Compound; Symmetry; Case; Functional; Remark; Highest-frequency Γ mode without LO–TO splitting [cm-1]; lab value
La2O2Te; I4/mmm, #139; +2% biaxial strain in the (001) plane, other dimensions held; DFT (PBE); without LO-TO splitting; 380; -
In3GaSb2P2; Cmm2; at 3 GPa; DFT (PBEsol); without LO-TO splitting; 316; -
TiPtS4; P2/m, #10; at 3 GPa; PBE+D3(BJ); without LO-TO splitting; 356; -
CaHgBi; P-62m, #189; -; MACE-MPA-0 (machine-learned potential); without LO-TO splitting; 129; -
FeMnPtNi; Pmmm, #47; -; PET-OMat-S (machine-learned potential); "not the ground state; without LO-TO splitting"; 262; -
CoRuNiSi6; P3m1, #156; -; MACE-MPA-0 (machine-learned potential); without LO-TO splitting; 358; -
rock-salt HfN; Fm-3m; +2.4% biaxial strain in the (001) plane, other dimensions held; PET-OMat-S (machine-learned potential); without LO-TO splitting; 467; -
CdZn2; P6/mmm, #191; -; DFT (PBEsol); without LO-TO splitting; 191; -
B3NP2; Imm2, #44; +2% biaxial strain in the (100) plane; DFT (PBEsol); without LO-TO splitting; 911; -
Zr3GeSn2; Cm, #8; -; MACE-MPA-0 (machine-learned potential); without LO-TO splitting; 221; -
In3GaAsSb3; Pmm2, #25; -; PET-OMAD-S (machine-learned potential); without LO-TO splitting; 205; -
alpha-MgCl2; R-3m; -; PBE+D3(BJ); without LO-TO splitting; 348; -
HfZrO4; I-4m2, #119; -; DFT (PBEsol); without LO-TO splitting; 629; -
Mg2CdZn2S5; R3m, #160; -; MACE-MPA-0 (machine-learned potential); without LO-TO splitting; 374; -
AlBN2; P3m1, #156; -; DFT (PBEsol); without LO-TO splitting; 1019; -
cubic SrTiO3; Pm-3m, #221; at 16 GPa; DFT (PBEsol); without LO-TO splitting; 627; SrTiO3 (cubic perovskite, Pm-3m) at ambient pressure: highest zone-centre phonon 544 cm⁻¹ (single crystal, 300 K, infrared ellipsometry)
B2 TiPt; Pm-3m; at 9 GPa; CHGNet 0.3.0 (machine-learned potential); without LO-TO splitting; 96; -
B4 ZnO; -; +1.2% uniaxial strain along [0001]; DFT-LDA; without LO-TO splitting; 577; unstrained ZnO (P63mc): highest zone-centre phonon 551.7 cm⁻¹ (single crystal, 10 K, inelastic neutron scattering)
B2 CoAl; Pm-3m; -; vdW-DF-cx; without LO-TO splitting; 338; -
B27 TiSi; -; +3% uniaxial strain along [010], other dimensions held; DFT (PBE); without LO-TO splitting; 416; -
ScAsSe2Te; -; sheet, on the lattice of ScSbSe2Te; PET-OMAD-S (machine-learned potential); without LO-TO splitting; 251; -
delafossite CuInO2; R-3m, #166; +1% biaxial strain in the (10-10) plane; DFT (PBEsol); without LO-TO splitting; 639; unstrained CuInO2 (3-layer polytype, R-3m): highest zone-centre phonon 678 cm⁻¹ (powder, Raman)
GeSi2C2; R3m, #160; -; GFN1-xTB (tight binding); "doubtful: it relaxed to a cell whose proportions differ from the given one's by over 8%; without LO-TO splitting"; 1171; -
YSc2GaN4; P2/m, #10; -; PET-MAD-S 1.6+D3(BJ) (machine-learned potential); without LO-TO splitting; 677; -
Ga2CS; P3m1; +3.6% biaxial strain in the (10-10) plane, other dimensions held; DFT (PBEsol); without LO-TO splitting; 604; -
In2GaAlSb4; Cm, #8; -; PBE+D3; without LO-TO splitting; 306; -
GeSi3; P21/m, #11; -; PET-OMat-S (machine-learned potential); without LO-TO splitting; 491; Si0.75Ge0.25 (diamond-type random alloy, Fd-3m): highest zone-centre phonon 502 cm⁻¹ (film, 300 K, Raman scattering)
In4S5Se; C2, #5; +1% uniaxial strain along [100]; PET-OMAD-S (machine-learned potential); without LO-TO splitting; 325; -
AgBiO2; R-3m, #166; -; r2SCAN meta-GGA; without LO-TO splitting; 550; -
dhcp Co; P63/mmc, #194; -; r2SCAN meta-GGA; without LO-TO splitting; 242; -
RbPb2PBr2; P-6m2; -1% biaxial strain in the (0001) plane; PET-MAD-S 1.6 (machine-learned potential); without LO-TO splitting; 227; -
LaYCu2Sb4; P4mm, #99; -; DFT-LDA; without LO-TO splitting; 186; -